1. Pt2Bi3Sb (space group P21): r2SCAN+rVV10 energy of formation -0.33 eV/atom
2. hexagonal Zr3SiC2 (space group No. 194): r2SCAN meta-GGA volume 15.2 Å³/atom
3. triclinic Li7Nb12O24 (space group No. 2): r2SCAN meta-GGA bulk modulus 124 GPa
4. (1 0 -1)-oriented monoclinic Ni5O6 surface (space group No. 12): r2SCAN meta-GGA ionization energy 5.28 eV
5. monoclinic Cu8Al15SiO32 (space group No. 12): r2SCAN+U bulk modulus 205 GPa
6. cubic antiperovskite Ca3PbO: r2SCAN meta-GGA volume 22.6 Å³/atom; vs experiment: volume = 22.77 Å³/atom (diffraction)
7. (1 1 0)-oriented cubic In7AlSb8 surface (space group No. 216): r2SCAN+rVV10 semilocal electron affinity 4.15 eV, semilocal ionisation energy 4.73 eV
8. tetragonal WSi (space group No. 129): r2SCAN meta-GGA energy of formation -0.22 eV/atom
9. orthorhombic GdNiGa2 (space group No. 65): r2SCAN meta-GGA energy of formation -0.67 eV/atom
10. (2 0 1)-oriented tetragonal LiSr2Ge2 surface (space group No. 127): RPBE adsorption energy of N by RPBE -0.45 eV
11. tetragonal RbAg5Se3 (space group No. 125): r2SCAN meta-GGA bulk modulus 39 GPa
12. RbCeTe2 (space group R-3m), (10-17) surface: r2SCAN meta-GGA surface energy 0.33 J/m2
13. Cs2BH4 (space group P21/m): r2SCAN+rVV10 net moment 0.00 μB/atom
14. orthorhombic CsLaZnS3 (space group No. 63): r2SCAN+rVV10, without spin-orbit coupling, averaged at 300 K, over all directions mean hole mass 2.02 mₑ
15. tetragonal Ti3Al7 (space group No. 141): r2SCAN meta-GGA volume 15.6 Å³/atom
16. orthorhombic perovskite BiInO3 (space group No. 33): r2SCAN+rVV10 density-of-states mass of the electrons 2.15 mₑ, density-of-states mass of the holes 6.82 mₑ, electrons' least distance to the next band, among the states near their edge 0.00 eV, electron mass in the lightest direction 0.79 mₑ, electron mass in the heaviest direction 2.15 mₑ, distance from the electrons' edge to the other spin's 0.00 eV
17. rhombohedral CsYS2 (space group No. 166), sulfur-site phosphorus: r2SCAN+rVV10 room-temperature width of the acceptor's emission band 0.40 eV, defect's Huang-Rhys factor 19.2
18. (10-14)-oriented rhombohedral AgSbTe2 surface (space group No. 166): r2SCAN meta-GGA surface energy 0.24 J/m2
19. A15 Nb3Si (space group No. 223), sulfur in an interstitial position: r2SCAN meta-GGA volume that one added S atom takes up 18.8 Å³, change of the cell's net moment with one S atom added 0.00 μB
20. Zr6Sb2N (space group C2/m), (110) surface: r2SCAN meta-GGA surface energy 1.66 J/m2
21. InGa2AlO6 (space group Cm): r2SCAN+rVV10 energy of formation -2.34 eV/atom
22. tetragonal Al32C16TeSe7S8 (space group No. 82): r2SCANh net moment 0.00 μB/atom
23. hexagonal Sr2NiCu (space group No. 194): r2SCAN+rVV10 shear modulus 11 GPa, Young's modulus 29 GPa
24. rhombohedral ZnInSbTe (space group No. 160): HSE06 hybrid DFT calculated least direct gap 1.02 eV, calculated band gap with spin-orbit coupling 0.74 eV